At the GGA-PBEsol level, MoGaO4 (space group I41md) shows a formation energy of -1.88 eV per atom. According to DFT-LDA, RbMgAgTe2 (space group I-4m2) (remark: doubtful) has a hole mass (harmonic mean over directions) of 0.972 m_e. According to DFT-LDA, L10 ZnPt (space group P4/mmm) has a volume of 13.5 Å³ per atom. In the lab, it shows a volume of 14.40 Å³/atom (diffraction). At the GLLB-SC level, MgZn3O4 (space group Cmmm) (under uniaxial strain of -2.4% in the [100] direction, other dimensions fixed) shows a calculated band gap of 3.11 eV. As measured, Mg0.25Zn0.75O (alloy, wurtzite, P63mc) has a band gap of 3.8 eV (film, 300 K, optical absorption).